Simulation summary

At the PET-OMat-S (machine-learned potential) level, tetragonal Fe4Ga3 (I4/mmm) shows a Hill shear modulus of 48.68 GPa, a polycrystalline Young's modulus (Hill) of 127.8 GPa, an elastic stiffness c11 of 138.2 GPa, an elastic stiffness c12 of 98.87 GPa, an elastic stiffness c13 of 95.24 GPa and an elastic stiffness c33 of 173.8 GPa.
According to DFT (PBEsol), rhombohedral IrCo3GeSi3 (R3) has a Hill shear modulus of 98.66 GPa, a polycrystalline Young's modulus (Hill) of 259.6 GPa, an elastic stiffness c11 of 357.7 GPa, an elastic stiffness c12 of 166.7 GPa, an elastic stiffness c13 of 165.6 GPa and an elastic stiffness c33 of 399.3 GPa.
According to PET-OMAD-S (machine-learned potential), monoclinic In3YSb2Te6 (Cm) has a Hill shear modulus of 13.46 GPa, a polycrystalline Young's modulus (Hill) of 34.84 GPa, a maximum zone-centre vibrational frequency of the computational cell of 155.9 cm^-1, an InYTe2–InSbTe2 mixing energy (R3m endmembers as reference) of 15.27 meV per atom, a Hill-averaged Poisson ratio of 0.294 and a speed of sound (longitudinal, polycrystalline) of 2.727 km s⁻¹.
According to PET-OMAD-S (machine-learned potential), Mg2Cd2Se3S (Imm2) has a Hill shear modulus of 36.06 GPa, a polycrystalline Young's modulus (Hill) of 91.89 GPa, a maximum zone-centre vibrational frequency of the computational cell of 244.9 cm^-1, a MgCdS2–MgCdSe2 mixing energy (I41/amd endmembers as reference) of 9.477 meV per atom, a Hill-averaged Poisson ratio of 0.274 and a speed of sound (longitudinal, polycrystalline) of 4.619 km s⁻¹.
According to PET-MAD-S 1.6 (machine-learned potential), rhombohedral CdHg3SeTe3 (R3m) has a Hill shear modulus of 11.23 GPa, a polycrystalline Young's modulus (Hill) of 30.81 GPa, an elastic stiffness c11 of 60.87 GPa, an elastic stiffness c12 of 31.90 GPa, an elastic stiffness c13 of 27.46 GPa and an elastic stiffness c33 of 66.56 GPa.
At the PET-OMat-S (machine-learned potential) level, VFePtPd (I-4m2) shows a Hill shear modulus of 74.61 GPa, a polycrystalline Young's modulus (Hill) of 191.3 GPa, an elastic stiffness c11 of 204.3 GPa, an elastic stiffness c12 of 144.0 GPa, an elastic stiffness c13 of 105.0 GPa and an elastic stiffness c33 of 203.0 GPa.
According to PET-OMat-S (machine-learned potential), hexagonal MoAu3 (P6_3/mmc) has a Hill shear modulus of 36.60 GPa, a polycrystalline Young's modulus (Hill) of 101.7 GPa, an elastic stiffness c11 of 177.5 GPa, an elastic stiffness c12 of 137.2 GPa, an elastic stiffness c13 of 125.2 GPa and an elastic stiffness c33 of 273.4 GPa.
At the SevenNet-l3i5 (machine-learned potential) level, ScHfTi2N4 (P2/m) shows a Hill shear modulus of 133.5 GPa, a polycrystalline Young's modulus (Hill) of 341.6 GPa, a Hill-averaged Poisson ratio of 0.279, a speed of sound (longitudinal, polycrystalline) of 7.704 km s⁻¹, a vt (polycrystal) of 4.263 km s⁻¹ and a θD from elastic constants of 643.6 K.
Experimentally, FeS2 (pyrite, Pa-3) at ambient pressure has a shear modulus of 132.5 GPa, a Young's modulus of 286.8 GPa (298 K, average value), a Poisson's ratio of 0.137, a longitudinal speed of sound of 7.9 km/s and a transverse speed of sound of 5.18 km/s (isotropic polycrystalline average). According to r2SCAN meta-GGA, orthorhombic FeS2 (at 4 GPa) has a Hill shear modulus of 144.0 GPa, a polycrystalline Young's modulus (Hill) of 339.0 GPa, a Hill-averaged Poisson ratio of 0.177, a speed of sound (longitudinal, polycrystalline) of 8.526 km s⁻¹ and a vt (polycrystal) of 5.340 km s⁻¹.
As measured, YS (Fm-3m) has a shear modulus of 48.9 GPa (from the elastic constants, on a single crystal), a Young's modulus of 125.5 GPa (single crystal, isotropic average of ultrasonic single-crystal elastic constants), a C11 of 250 GPa, a C12 of 20 GPa and a C44 of 30 GPa. At the PET-OMAD-S (machine-learned potential) level, rock-salt YS (Fm-3m) shows a Hill shear modulus of 40.73 GPa, a polycrystalline Young's modulus (Hill) of 107.1 GPa, an elastic stiffness c11 of 244.8 GPa, an elastic stiffness c12 of 21.95 GPa, an elastic stiffness c44 of 17.50 GPa and a maximum zone-centre vibrational frequency of the computational cell of 301.4 cm^-1.
According to SevenNet-l3i5 (machine-learned potential), tetragonal CaZnN (P4_2/mmc) has a Hill shear modulus of 36.59 GPa, a polycrystalline Young's modulus (Hill) of 94.75 GPa, an elastic stiffness c11 of 161.5 GPa, an elastic stiffness c12 of 59.90 GPa, an elastic stiffness c13 of 47.04 GPa and an elastic stiffness c33 of 92.21 GPa.
According to DFT (PBEsol), monoclinic AlIn3P3Sb (Pm) has a Hill shear modulus of 31.05 GPa, a polycrystalline Young's modulus (Hill) of 80.01 GPa, a maximum zone-centre vibrational frequency of the computational cell of 413.8 cm^-1, an In4P3Sb–Al4P3Sb mixing energy (Pmm2 endmembers as reference) of 5.279 meV per atom, a Hill-averaged Poisson ratio of 0.288 and an empirical Vickers hardness estimate of 4.689 GPa.
According to rVV10, rhombohedral LuFClI (R3m) has a Hill shear modulus of 15.71 GPa, a polycrystalline Young's modulus (Hill) of 41.03 GPa, an elastic stiffness c11 of 100.2 GPa, an elastic stiffness c12 of 51.50 GPa and an elastic stiffness c13 of 11.23 GPa.
At the PET-MAD-S 1.6 (machine-learned potential) level, rhombohedral La2ZnAl3 (R-3m) shows a Hill shear modulus of 30.83 GPa, a polycrystalline Young's modulus (Hill) of 78.29 GPa, an elastic stiffness c11 of 94.57 GPa, an elastic stiffness c12 of 32.91 GPa, an elastic stiffness c13 of 40.22 GPa and an elastic stiffness c33 of 94.59 GPa.
At the PET-OMAD-S (machine-learned potential) level, tetragonal B2CTe (I-42d) shows a Hill shear modulus of 138.5 GPa, a polycrystalline Young's modulus (Hill) of 329.4 GPa, an elastic stiffness c11 of 339.0 GPa, an elastic stiffness c12 of 66.14 GPa, an elastic stiffness c13 of 114.1 GPa and an elastic stiffness c33 of 326.0 GPa.
At the PET-MAD-S 1.6 (machine-learned potential) level, hexagonal Zr6PtSi2 (P-62m) shows a Hill shear modulus of 47.37 GPa, a polycrystalline Young's modulus (Hill) of 124.8 GPa, an elastic stiffness c11 of 178.5 GPa, an elastic stiffness c12 of 61.71 GPa, an elastic stiffness c13 of 101.8 GPa and an elastic stiffness c33 of 136.7 GPa.
At the PET-MAD-S 1.6 (machine-learned potential) level, orthorhombic MgTaAu2 (Pmmm) shows a Hill shear modulus of 53.34 GPa, a polycrystalline Young's modulus (Hill) of 140.2 GPa, a Hill-averaged Poisson ratio of 0.315, a speed of sound (longitudinal, polycrystalline) of 3.695 km s⁻¹, a vt (polycrystal) of 1.921 km s⁻¹ and a θD from elastic constants of 247.9 K.
According to PET-MAD-S 1.6 (machine-learned potential), rhombohedral Ag2SnCl6 (R-3) has a Hill shear modulus of 7.05 GPa, a polycrystalline Young's modulus (Hill) of 17.85 GPa, an elastic stiffness c11 of 33.21 GPa, an elastic stiffness c12 of 16.73 GPa, an elastic stiffness c13 of 2.44 GPa and an elastic stiffness c33 of 17.11 GPa.
At the PET-OMAD-S (machine-learned potential) level, orthorhombic Ga2Al2AsP2Sb (Cmm2) shows a Hill shear modulus of 37.11 GPa, a polycrystalline Young's modulus (Hill) of 94.08 GPa, a maximum zone-centre vibrational frequency of the computational cell of 401.4 cm^-1, a Ga2Al2As3Sb–Ga2Al2P3Sb mixing energy (Cmm2 endmembers as reference) of 2.414 meV per atom, a Hill-averaged Poisson ratio of 0.268 and an empirical Vickers hardness estimate of 5.603 GPa.
At the SevenNet-l3i5 (machine-learned potential) level, CaScSe2 (R-3m) shows a Hill shear modulus of 30.24 GPa, a polycrystalline Young's modulus (Hill) of 78.54 GPa, an elastic stiffness c11 of 100.3 GPa, an elastic stiffness c12 of 39.98 GPa, an elastic stiffness c13 of 51.69 GPa and an elastic stiffness c33 of 99.12 GPa.
At the PET-OMAD-S+D3(BJ) (machine-learned potential) level, orthorhombic MgCd2Zn3Se6 (Pmm2) shows a Hill shear modulus of 18.70 GPa, a polycrystalline Young's modulus (Hill) of 50.84 GPa, a Hill-averaged Poisson ratio of 0.359, a speed of sound (longitudinal, polycrystalline) of 4.010 km s⁻¹, a vt (polycrystal) of 1.880 km s⁻¹ and a θD from elastic constants of 218.3 K.
According to rVV10, trigonal Sn2GeS2Se4 (P3m1) has a Hill shear modulus of 14.90 GPa, a polycrystalline Young's modulus (Hill) of 39.19 GPa, an elastic stiffness c11 of 91.65 GPa, an elastic stiffness c12 of 34.27 GPa, an elastic stiffness c13 of 22.96 GPa and an elastic stiffness c33 of 30.16 GPa.
According to MACE-MPA-0 (machine-learned potential), cubic TiCu3 (Pm-3m) has a Hill shear modulus of 29.44 GPa, a polycrystalline Young's modulus (Hill) of 81.20 GPa, an elastic stiffness c11 of 126.7 GPa, an elastic stiffness c12 of 104.8 GPa, an elastic stiffness c44 of 55.51 GPa and a Hill-averaged Poisson ratio of 0.379.
At the MACE-MPA-0 (machine-learned potential) level, cubic KPN2 (Fd-3m) shows a Hill shear modulus of 93.05 GPa, a polycrystalline Young's modulus (Hill) of 231.9 GPa, an elastic stiffness c11 of 214.6 GPa, an elastic stiffness c12 of 121.3 GPa, an elastic stiffness c44 of 147.4 GPa and a Hill-averaged Poisson ratio of 0.246.
At the DFT (PBEsol) level, tetragonal In5Ga3Sb8 (I-4m2) shows a Hill shear modulus of 22.05 GPa, a polycrystalline Young's modulus (Hill) of 56.88 GPa, a maximum zone-centre vibrational frequency of the computational cell of 198.6 cm^-1, an InSb–GaSb mixing energy (F-43m endmembers as reference) of 14.66 meV per atom, a Hill-averaged Poisson ratio of 0.290 and an empirical Vickers hardness estimate of 3.329 GPa.
According to MACE-MPA-0 (machine-learned potential), tetragonal Cs3RbMg4Bi4 (I4mm) has a Hill shear modulus of 10.16 GPa, a polycrystalline Young's modulus (Hill) of 25.38 GPa, a maximum zone-centre vibrational frequency of the computational cell of 225.7 cm^-1, a CsMgBi–RbMgBi mixing energy (P4/nmm endmembers as reference) of 1.020 meV per atom, a Hill-averaged Poisson ratio of 0.249 and a speed of sound (longitudinal, polycrystalline) of 2.462 km s⁻¹.
At the DFT (PBEsol) level, tetragonal LiAlS2 (P-4m2) shows a Hill shear modulus of 20.46 GPa, a polycrystalline Young's modulus (Hill) of 54.24 GPa, an elastic stiffness c11 of 111.8 GPa, an elastic stiffness c12 of 16.20 GPa and an elastic stiffness c13 of 36.21 GPa.
According to PET-OMAD-S (machine-learned potential), Cu2InGaO4 (P2/m) has a Hill shear modulus of 49.78 GPa, a polycrystalline Young's modulus (Hill) of 134.1 GPa, a Hill-averaged Poisson ratio of 0.347, a speed of sound (longitudinal, polycrystalline) of 5.772 km s⁻¹, a vt (polycrystal) of 2.796 km s⁻¹ and a θD from elastic constants of 405.9 K.
At the r2SCAN meta-GGA level, monoclinic Na2MoO2Te2 (C2/c) shows a Hill shear modulus of 6.07 GPa, a polycrystalline Young's modulus (Hill) of 15.97 GPa, a Hill-averaged Poisson ratio of 0.316, a speed of sound (longitudinal, polycrystalline) of 2.472 km s⁻¹ and a vt (polycrystal) of 1.282 km s⁻¹.
According to PET-OMat-S (machine-learned potential), monoclinic Ta2CrMn2Re (C2/m) has a Hill shear modulus of 65.63 GPa, a polycrystalline Young's modulus (Hill) of 179.3 GPa, a Hill-averaged Poisson ratio of 0.366, a speed of sound (longitudinal, polycrystalline) of 4.745 km s⁻¹, a vt (polycrystal) of 2.181 km s⁻¹ and a θD from elastic constants of 301.8 K.
At the r2SCAN meta-GGA level, monoclinic MnHgSeTe (Cm) shows a Hill shear modulus of 13.16 GPa, a polycrystalline Young's modulus (Hill) of 35.93 GPa, a largest single-site spin moment (m_max) of 4.461 μB, a Hill-averaged Poisson ratio of 0.364, a speed of sound (longitudinal, polycrystalline) of 3.120 km s⁻¹ and a vt (polycrystal) of 1.441 km s⁻¹.
According to PET-OMAD-S (machine-learned potential), tetragonal Cs2TlCl5 (I4mm) has a Hill shear modulus of 2.39 GPa, a polycrystalline Young's modulus (Hill) of 6.65 GPa, an elastic stiffness c11 of 14.43 GPa, an elastic stiffness c12 of 7.18 GPa, an elastic stiffness c13 of 8.17 GPa and an elastic stiffness c33 of 14.28 GPa.